DFT results

Q: What does HSE06+D3(BJ) give for TiSn2S6 [R-3]?
A: The calculated lowest direct band-gap energy E_dir is 1.269 eV.

Q: What does SevenNet-l3i5 (machine-learned potential) give for Au6GdSi2 [P4/mmm] (remark: without LO-TO splitting)?
A: The highest phonon wavenumber at q = 0 (without LO–TO splitting) is 429 cm⁻¹.

Task: estimate the r2SCAN-L result for cubic titanium(IV) sulfide [Fd-3m].
Answer: volume 19.5 Å^3/atom
Experimentally, TiS2 (C2/m) has a volume of 39.12 Å³/atom (diffraction).

Q: What does r2SCAN0 give for B1 barium monoxide?
A: The calculated energy band gap is 4.21 eV.
As measured, it has a band gap of 3.95 eV.

Q: What does r2SCAN+SOC give for Ir2NpSi2 [P4/nmm] (uniaxially strained by +0.75% along [001]) (remark: not the ground state)?
A: The calculated energy band gap is 0.00 eV.

Q: What does PBEsol+DMFT give for Co6BSnPb [P4/nmm]?
A: The largest paramagnetic-state d-shell local moment at long times is 0.366 Bohr magnetons, the highest instantaneous on-site magnetic moment of the d electrons is 1.448 Bohr magnetons and the quasi-particle mass in units of the bare band mass is 1.709.

Q: What does PBEsol+SOC give for Al4CuNi [P3m1]?
A: The DOS near EF (about ±0.2 eV) is 0.345 states/eV per atom.

Q: What does HSE06 give for AlCr [Pm-3m]?
A: The total magnetic moment per atom is 0.00 μB/atom.

Task: estimate the r²SCAN result for Co5Pt2Fe3 [P4/mmm].
Answer: spin polarization near EF -54.16 % and maximum atom-resolved spin moment 2.908 Bohr magnetons

Q: What does PBEsol+SOC give for Co2TaAl [P4/mmm] (on the lattice of Ti2TaAl)?
A: The DOS near EF (about ±0.2 eV) is 0.591 states/eV per atom, the maximum atom-resolved spin moment is 1.108 Bohr magnetons and the highest atom-resolved orbital moment mL in absolute value is 0.078 Bohr magnetons.
In the lab, unstrained Co2TaAl (Fm-3m) shows an ordered moment of 0.75 μB (for Co).

Task: estimate the PBEsol+D3(BJ) result for C20H14F4O4 [P-1] (0.5 GPa).
Answer: calculated energy band gap 2.37 eV

Task: estimate the evGW@r2SCAN result for tetragonal calcium tungsten oxide.
Answer: strong-absorption onset (α = 10 μm⁻¹) 7.475 eV, optical reflectivity at a wavelength of 589 nm 9.623 %, RI at 589 nm 1.899, optical constant k at λ = 589 nm 0.000, RI at 193 nm 2.266 and optical constant k at λ = 193 nm 0.000
When CaWO4 (I41/a) is measured, the refractive index is 1.94 (at 420 nm).

Q: What does HSE06 give for GaIn5N5As [P3m1]?
A: The DOS near EF (about ±0.4 eV) is 0.077 states/eV per atom.

Q: What does optB88-vdW give for Sn2ZrHf2S10 [P-3m1] (remark: doubtful: it includes the strain energy of another functional's geometry)?
A: The E_f is -1.41 eV per atom.

Task: estimate the DD-RSH-CAM result for C11H17NO3 [P1] (4 GPa).
Answer: calculated energy band gap 7.40 eV

Q: What does PBEsol give for Sn2ZnNiU2 [P-6m2]?
A: The total magnetic moment per atom is 0.80 μB/atom.